First-principles data

According to rev-vdW-DF2, a sheet of Sn2SSe (space group P21/m) (1 layer) has a conduction band minimum below the vacuum level of 3.58 eV. According to LDA, a (1 0 0)-oriented TiAl surface (space group P4/nmm) (7.0 Å thick layer) has an electronic DOS in a window of about ±0.2 eV centered on the Fermi energy of 0.915 states/eV per atom. At the PBEsol level, the (110) surface of WMoSi4 (space group C2/m) (8.9 Å film) shows an E_surf of 2.48 J/m². According to LDA, the neutral S vacancy (site 2 of 3) in ordered MoS₁.₅Se₀.₅ (space group P6̄m2) (supercell size: 36 atoms, reference: pure elements) (remark: doubtful: it includes the strain energy of another functional's geometry) has an E_f of 3.62 eV. At the PET-OMat-S (machine-learned potential) level, Ni₂Al₅ (space group C2/m) shows an atomic volume of 14.0 Å³/atom. According to PBEsol, a (1 0 0)-oriented Nb₅V₂ surface (space group C2/m) (9.3 Å thick layer) has a WF of 3.97 eV. According to HSE06@PBE, a neutral Ga-on-In antisite defect (site 1 of 2) in InGa₂N₃ (space group P3m1) (supercell size: 36 atoms) has a calculated largest gap near EF of 1.748 eV and a calculated electronic gap between occupied and empty levels of 1.748 eV. According to vdW-DF2, a 2D form of CuSnO₂ (space group P4mm) (1-layer-thick film) (remark: doubtful) has an electronic DOS in a window of about ±0.2 eV centered on the Fermi energy of 0.237 states/eV per atom. At the SevenNet-0 (machine-learned potential) level, NbFeSb (space group F4̄3m) shows an atomic volume of 17.8 Å³/atom. According to MACE-MPA-0 (machine-learned potential), the neutral As vacancy in tetragonal CuMnAs (supercell size: 24 atoms, reference: pure elements) has an E_f of 1.36 eV. According to PBE+D3, SiCO4 (space group C2221) has an atomic volume of 9.9 Å³/atom. At the r2SCAN+rVV10 level, a (0 1 0)-oriented LiCo₂GaO₄ surface (space group C2/m) (4.2 Å thick layer) shows a WF of 4.27 eV. At the r²SCAN level, the neutral Sr vacancy in SrAlGe (space group P6̄m2) (supercell size: 24 atoms, reference: pure elements) shows an E_f of 2.61 eV. According to PBE, a neutral Mo vacancy in Ta2WMoN4 (space group P-6m2) (32-atom cell, from the pure elements) has an E_f of 1.68 eV. At the PBEsol level, ordered Ga₀.₅Al₁.₅O₃ (space group R3) shows a calculated VBM–CBM gap of 4.77 eV. Experimentally, Ga0.5Al1.5O3 (alloy, R-3c) has a band gap of 7.88 eV (film, XPS energy-loss onset). According to r2SCAN+rVV10, a neutral Se vacancy in HfSSe (space group P3m1) (27-atom cell) has a calculated largest gap near EF of 1.341 eV and a calculated electronic gap between occupied and empty levels of 0.000 eV. According to PBE, a neutral Ga-on-Sc antisite in ScInGa2Se6 (space group P-3m1) (40-atom cell) has an electronic DOS in a window of about ±0.4 eV centered on the Fermi energy of 0.283 states/eV per atom. At the r²SCAN level, a (111) film of Mg2Sn (about 12 Å thick) shows an ionization energy of 3.46 eV. At the PBE+D3(BJ) level, an As dopant on a Se site (site 4 of 4) in NbWS₂Se₂ (space group Pm) (25% As substitution) shows a lattice parameter a of 5.688 Å, a lattice constant b of 3.294 Å, a cell length c of 12.16 Å, a doped-site bond distance d_avg, averaged over the 3 nearest neighbours of 2.557 Å and an atomic volume change ΔΩ/Ω0 of -1.586 %. At the SCAN level, a Li dopant on a Mg site in chalcopyrite MgGeP₂ (1-in-8 replacement) shows a net μ_spin per cell of 0.904 μ_B and a largest local magnetic moment (spin contribution) of 0.071 μ_B. At the TPSS level, Mg3Zn2CdTe6 (space group P31m) (remark: doubtful: it includes the strain energy of another functional's geometry) shows a mixing energy relative to MgZnTe₂ and MgCdTe₂ in the P3m1 structure of -3.485 meV/atom. According to PBE, a (101̄0) slab of SrIn₂ (t ≈ 9 Å, outermost In atoms replaced with Hg) has a WF of 2.58 eV. At the PBEsol level, TaIrSi₂ (space group Pmn2₁) (remark: doubtful: it includes the strain energy of another functional's geometry) shows a heat of formation of -0.44 eV atom⁻¹. According to PBE, a (1 1 1)-oriented Ru surface (space group Fm3̄m) (6.5 Å thick layer) has an electronic DOS in a window of about ±0.2 eV centered on the Fermi energy of 0.952 states/eV per atom.